Calculated properties

Within r²SCAN, Ag12InSn2 [I4/m] is found to have an electronic density of states near the Fermi level (within about 0.4 eV) of 0.258 states/eV per atom.
SnSiO4 [P63] was studied in r²SCAN, where its volume equals 19 A^3/atom.
Within BEEF-vdW, MoCo3 [R-3m] (remark: doubtful: it includes the strain energy of another functional's geometry) is found to have a ΔEf of 0.0 eV per atom. In experiments on MoCo3 (P63/mmc), the formation enthalpy is -21.2 kJ/mol (298 K, solid-electrolyte emf data).
Al4N2PAs [Cm] was studied in GGA-PBEsol, where its volume equals 15 A^3/atom.
Within HSE06, CaTiBr₅ [C2/c] is found to have a magnetic moment of 0.1 μ_B/atom.
Zn₂CdS₃ [Cmc2₁] was studied in GGA-PBEsol, where its me* equals 0.15 m₀.
FeIr₂Zn [R3̄m] (moments at tetrahedral angles) was studied in AM05 (remark: doubtful), where its electronic density of states near the Fermi level (within about 0.4 eV) equals 0.907 states/eV per atom and its energy difference E − E(ferromagnetic start) equals 74.22 meV per Fe atom.
TiSi2-type TiGe₂ was studied in r²SCAN, where its electronic density of states near the Fermi level (within about 0.2 eV) equals 0.334 states/eV per atom.
KYbBr₃ [Pm3̄m] ((111) in-plane biaxial strain of +1.5%) was studied in GAM, where its me* equals 0.36 m₀.
Within revTPSS, RbNiO₆I [P312] (under 6 GPa) is found to have a theoretical bandgap energy of 1.5 eV.
Ir₄Ru₅Ni [P4/mmm] was studied in BEEF-vdW (remark: doubtful: it includes the strain energy of another functional's geometry), where its ΔEf equals 0.0 eV per atom.
Within GGA-PBEsol, Ba₂Sc₂O₅ [P4/mmm] (under 20 GPa) is found to have a bulk modulus K of 194 GPa.
Within GGA-PBEsol, Fe₇Ge [I4/mmm] is found to have a magnetic moment of 1.8 μ_B/atom.
Cr₂MoVN₄ [P6̄m2] was studied in HSE06, where its theoretical bandgap energy equals 0.0 eV.
Y3CuO [P4/mbm] was studied in LDA, where its bulk modulus K equals 96 GPa.
Within r²SCAN, MgGa₂SnN₄ [Pmm2] (uniaxial [010] strain of -2.4%) is found to have a theoretical bandgap energy of 0.9 eV.
NbCu2 [I4/mmm] was studied in SG4, where its volume equals 13 A^3/atom.
Within LDA, MnPt3Ni4 [P4/mmm] (+0.5% biaxial strain in the (001) plane) (remark: not the ground state; doubtful) is found to have a magnetocrystalline anisotropy energy (positive for an easy axis) of 0.149 meV/atom, a magnetocrystalline anisotropy energy density (positive for an easy axis) of 1.979 MJ/m³, an orbital moment m_orb of the most strongly magnetic element of 0.010 μ_B, a strain-induced change in total energy of 5.020 meV/atom and a mean biaxial stress (tension positive) of 0.612 GPa.
MoCo [Pmma] was studied in LDA, where its electronic density of states near the Fermi level (within about 0.4 eV) equals 0.951 states/eV per atom.
orthorhombic SnSe [Pnma] ([010], [001] shear strain component = +2.25%) was studied in vdW-DF2, where its directionally averaged hole effective mass (harmonic mean) equals 0.350 m₀. In experiments on unstrained SnSe (orthorhombic, distorted NaCl, Pnma), the hole mass is 0.15 m_e.
Within r²SCAN, D019 Fe₃Ga (FM configuration) is found to have a magnetic moment of 1.8 μ_B/atom.
LuAgSe₂ [P4̄2₁m] was studied in r²SCAN, where its ΔEf equals -1.4 eV per atom.
Within r2SCAN+rVV10, SnReSSe₃ [Pm] is found to have a volume of 23 A^3/atom.
Within SevenNet-l3i5 (machine-learned potential), BaPbZr₂O₆ [Pmm2] (remark: without LO-TO splitting) is found to have a highest phonon wavenumber at q = 0 (without LO–TO splitting) of 671 cm-1.